Simulation summary

| formula | symmetry | case | method | remark | result | measured |
|---|---|---|---|---|---|---|
| lutetium zinc oxide (Lu2Zn2O5) | P4_2/m, #84 | - | r2SCAN meta-GGA | - | computed least direct gap 2.96 eV | - |
| Zr2Ge | P6222 | - | r2SCAN meta-GGA | - | volume 20 Å³ per atom | - |
| BaSrGe | Pnma | - | HSE06 hybrid DFT | - | computed band gap 0.3 eV | - |
| CsCN | R3m, #160 | - | r2SCAN meta-GGA | - | density 3.47 g/cm³; cohesive energy 4.74 eV/atom | CsCN (Pm-3m): density 3.34 g/cm³ |
| calcite-type VBO3 | R-3c | - | HSE06 fit to orders, Monte Carlo | - | Curie temperature by the fit to orders in HSE06 27 K | Curie temperature 32.5 K (calcite type) |
| zinc manganese chromium telluride (ZnMnCrTe3) | P3m1, #156 | - | r²SCAN+rVV10 | - | formation energy -0.5 eV per atom | - |
| Ba6AuScHf2Ti2O18 | I4/mmm | - | r2SCAN meta-GGA | - | net magnetic moment 0.0 μB per atom | - |
| iron tungsten oxide (Fe3WO6) | R-3, #148 | - | r²SCAN+U | - | bulk modulus 143 GPa | - |
| AgGaS2 | R-3m | (10-11) surface | DFT (PBEsol) | perhaps lowered by a distortion | surface energy 0.3 J/m² | - |
| iridium tantalum oxide (IrTaO5) | P-1, #2 | - | r²SCAN+rVV10 | - | largest atomic moment 0.41 μB; magnetisation 0.00 T; lead of parallel spins over the best other order -15 meV per magnetic atom | - |
| lanthanum cobalt antimonide (La2CoSb4) | P-4m2, #115 | double counting: fixed, kelvin: 600 | PBEsol+DMFT at 600 K with a fixed double counting, paramagnetic | - | paramagnet's gap by DMFT 0.0 eV; mass enhancement by DMFT 1.70; electronic heat capacity coefficient γ by DMFT, per formula unit 28.6 mJ/(mol K²); paramagnet's largest lasting local moment along one axis by DMFT 0.70 μB; largest instantaneous local moment along one axis by DMFT 1.55 μB | - |
| cobalt phosphide (Co7P25) | R-3, #148 | - | r2SCAN meta-GGA | - | formation energy -0.4 eV per atom | - |
| MgAl2S4 | Fd-3m | - | r²SCANh | - | computed band gap 3.6 eV | MgAl2S4 (Pnma): optical gap 4.33 eV (at 13 K, by optical absorption, on a single crystal) |
| platinum tungsten selenide (PtWSe4) | P312, #149 | - | rev-vdW-DF2 | - | computed least direct gap 0.27 eV | - |
| Nb-V-Au-Hg compound Nb2V10Au3Hg | Pmmm, #47 | (301) surface | DFT (PBEsol) | - | surface energy 2.4 J/m² | - |
| nickel silicide (NiSi9) | P6_3/mmc, #194 | - | r2SCAN meta-GGA | - | density 2.51 g/cm³; energy above competing phases 305 meV/atom; cohesive energy 4.47 eV/atom; states at Fermi level 0.32 per eV per atom | - |
| Ge3SiTe5 | P-3 | - | r²SCAN+rVV10 | - | formation energy -0.1 eV per atom | - |
| Al3C2N | P-6m2, #187 | - | r2SCAN meta-GGA | - | net magnetic moment 0.0 μB per atom | - |
| Al2GeO5 | C2/c, #15 | - | G₀W₀@r²SCAN (with r²SCAN's spin-orbit coupling added) | - | computed least direct gap by G0W0 with spin-orbit coupling 7.45 eV; computed excess of the least direct gap over the band gap by G0W0 with spin-orbit coupling 0.03 eV | - |
| tantalum silicide (Ta4Si3) | Fmmm, #69 | - | r2SCAN meta-GGA | - | density 12.20 g/cm³; energy above competing phases 207 meV/atom; cohesive energy 6.97 eV/atom; states at Fermi level 0.46 per eV per atom | - |
| lanthanum vanadium oxide (La11V12O36) | P1, #1 | - | r²SCAN+U | not an altermagnet | spin polarisation of a current along its best direction 0.00 %; largest altermagnetic splitting 0.00 eV; mean altermagnetic splitting 0.000 eV | - |
| yttrium cobalt silicide (Y4CoSi2) | P2_1, #4 | - | r2SCAN meta-GGA | - | volume 23 Å³ per atom | - |
| CoNi2Cu2 | P4/nmm | - | r2SCAN meta-GGA | - | shear modulus 77 GPa; Young's modulus 204 GPa | - |
| VSb3S6 | P2_1/m, #11 | - | r²SCAN+rVV10 | - | density 4.22 g/cm³; energy above competing phases 44 meV/atom; cohesive energy 3.69 eV/atom | - |